Simulation summary

Calculations on In5As3Sb2 [Cm] with PET-MAD-S 1.6 (machine-learned potential) yield a θD from the mean sound velocity of 214.8 K.
With HSE06 hybrid DFT, we obtain for ZnHgSTe [P3m1] a calculated band gap of 0.6 eV.
Calculations on low cristobalite (silicon dioxide) with HSE06@PBE yield a calculated lowest direct band-gap energy E_dir of 7.408 eV. Experiment gives SiO2 (P42/mnm) an optical gap of 8.75 eV (single crystal, 290 K, optical absorption threshold).
With PW91, we obtain for the hexagonal close-packed palladium(0001) surface (9.1 Å thick film) an E_surf of 1.4 J/m². In experiments on Pd (fcc, Fm-3m), the mean surface energy is 2.1 J/m².
With DFT-LDA, we obtain for the GaAlP2(11-20) surface [P3m1] (7.6 Å thick film) a mean nearest-neighbour distance of 2.305 angstrom, a z_max − z_min of the slab's atomic positions of 6.133 angstrom and a min. internuclear distance of 2.277 angstrom.
Calculations on the Ba2Si3Ge(010) surface [Imm2] (7.1 Å thick film) with DFT (PBE) yield a work function of 3.2 eV.
With DFT (PBE), we obtain for the (001) surface of RhGe [Pnma] (13.0 Å film) a work function of 4.5 eV.
With r2SCAN meta-GGA, we obtain for ScInN2 [C2/m] an average volume per atom of 12 Å3/atom.
With WC, we obtain for the Al2PSb(11-20) surface [R3m] (10.3 Å thick film) (remark: doubtful: it includes the strain energy of another functional's geometry) an E_surf of 0.7 J/m².
Calculations on AlGaB10N10As2 [P1] with PBE+D3(BJ) (remark: doubtful: it relaxed to a cell whose proportions differ from the given one's by over 8%) yield a maximum zone-centre phonon frequency ω_max of the modelled cell of 1395 cm⁻¹ and an E_mix (ref. AlB5N5As and GaB5N5As, both Cm) of -4.859 meV atom⁻¹.
With DFT-LDA, we obtain for MgZnGe2O6 [R3] (remark: doubtful) a direction-averaged hole mass mh (harmonic mean) of 2.946 m_e.
With DFT (PBEsol), we obtain for the (11-20) surface of Y2CH2 [P-3m1] (5.4 Å film) a density of states N(E) averaged over approximately EF ± 0.2 eV of 0.285 states/eV per atom.
With DFT (PBEsol), we obtain for TaNbAs2 [Cm] an average volume per atom of 17 Å3/atom.
With PET-OMat-S (machine-learned potential), we obtain for Mn2HgS3 [Imm2] a GH of 16.30 GPa and an E_VRH of 44.48 GPa.
Calculations on an O-for-N substitution (O_{N}) (next to 1 Al and 3 Ga) in GaAlN2 [P3m1] (1 in every 18 substituted) with DFT (PBE) (remark: doubtful: it includes the strain energy of another functional's geometry) yield a substitution energy E_sub of -0.8 eV.
With PBE+D3, we obtain for InGa2As2Sb [Imm2] (-1% biaxial strain in the (001) plane, indexed on the ordered cell) a calculated energy separation between the highest filled and lowest empty states of 0.000 eV.
With MACE-MPA-0 (machine-learned potential), we obtain for In4Sb3As [P-43m] an average volume per atom of 35 Å3/atom.
Calculations on a slab cut parallel to the (0001) plane of Ag (elemental silver) (thickness t ≈ 10 Å) with DFT (PBE) yield a calculated band gap of 0.0 eV.
With PW91, we obtain for the ramsdellite manganese(IV) oxide(001) surface (9.3 Å thick film) (remark: not the ground state; doubtful: it includes the strain energy of another functional's geometry) an E_surf of 0.7 J/m².
With Stillinger-Weber (force field), we obtain for CdZn4S5 [I-4m2] an average volume per atom of 21 Å3/atom.
Calculations on a neutral Sn self-interstitial (Sn_{i}) in TaSn3Se8 [P2/m] (24-atom supercell, elemental reference states) with SevenNet-0 (machine-learned potential) (remark: doubtful: it includes the strain energy of another functional's geometry) yield a formation energy E_f of 0.8 eV.
With DFT (PBE), we obtain for the (110) face of C (carbon) [Fd-3m] (8.8-Å-thick slab passivated with hydrogen) a nucleus-to-nucleus film thickness excluding hydrogen atoms of 7.531 angstrom and a smallest separation between two non-hydrogen atoms of 1.524 angstrom.
With r2SCAN meta-GGA, we obtain for the C49 titanium disilicide(100) surface (7.0 Å thick film) a calculated band gap of 0.0 eV. Measurements on bulk TiSi2 (C49, Cmcm) find a band gap of 0 eV (metallic, no gap).
With DFT (PBEsol), we obtain for a neutral Y self-interstitial (Y_{i}) in chernovite (yttrium orthoarsenate) (36 atoms/cell) a net spin magnetic moment per cell of 1 μB and a max. atomic spin moment ms of 0.104 μB.